Computed values

Formula, Space group, System, Theory, Remark, Result, lab value
GaAl5P2As4(0 1 0) surface, "Cm, monoclinic", 6.0 Å film, HSE06@PBE, -, electron affinity 4.74 eV, -
β-tin(IV) nitride, -, -, PBEsol, -, elastic Debye temperature 303.7 K, -
β-tin(II) telluride, -, -, PBE, -, volume 32.7 Å³ per atom, volume 31.45 Å³/atom (diffraction)
TiMoS3Se, "P3m1, trigonal", -, PBE+D3(BJ), doubtful, density of states within about 0.4 eV of the Fermi level 0.272 states/eV per atom, -
ordered Ga0.5Al0.5P0.75As0.25(0 1 0) surface, "Cm, monoclinic", 3.9 Å film, MACE-MPA-0 (machine-learned potential), -, surface energy 0.64 J/m², -
FeSiAs, "F-43m, cubic", "neutral As_Si, 24-atom cell, from the pure elements", PBEsol, -, formation energy 0.31 eV, -
ordered W0.5Mo0.5SeTe, "Pmn2_1, orthorhombic", -, PET-MAD-S 1.6+D3(BJ) (machine-learned potential), -, shear modulus (Hill average) 24.82 GPa; Young's modulus (Hill average) 61.72 GPa; Poisson's ratio (Hill average) 0.243, -
Hf3C2N(0 0 1) surface, "I4/mmm, tetragonal", 13.7 Å film, WC, -, density of states within about 0.2 eV of the Fermi level 0.163 states/eV per atom, -
D03 Fe3Ni, -, "Mn_Ni, 1 in 8", PBEsol, doubtful, net spin moment of the cell 68.07 μB, -
Fe2CoAl(1 1 0) surface, "P4/mmm, tetragonal", 7.7 Å film, BLYP, -, net magnetic moment 1.51 μB per atom, -
TaNb5As3P3, "Cm, monoclinic", "Si_As (next to 4 Nb and 2 Ta), 16.7% Si", PBEsol, -, lattice constant a 11.88 Å; lattice constant b 3.384 Å; lattice constant c 10.13 Å; mean distance from the doped site to its 6 nearest neighbours 2.586 Å; change in volume per atom -0.337 %, -
YScInN3, -, "(010)-oriented film, about 7 Å thick (on the ordered crystal's own axes)", PBE, -, calculated band gap 1.20 eV, -
BiAlS3, P3m1, -, HSEsol, -, calculated band gap 2.15 eV, -
beta-Si3N4, P63/m, "C substituting for N (site 2 of 2), 1 in 16", SevenNet-l3i5 (machine-learned potential), -, substitution energy 3.68 eV, -
LiPtIn2, "Fm-3m, cubic", "neutral Va_Li, 32-atom cell", PBE, -, mean outward shift of the defect site's first shell of neighbours -0.089 Å; largest shift of a host atom 0.089 Å, -
SrBiSbO6, "P312, trigonal", -, PBEsol+D3(BJ), -, shear modulus (Hill average) 38.89 GPa; Young's modulus (Hill average) 101.7 GPa; highest zone-centre vibration of the computed cell 609.3 cm⁻¹; Poisson's ratio (Hill average) 0.308; longitudinal speed of sound in a polycrystal 4.754 km/s; transverse speed of sound in a polycrystal 2.504 km/s, -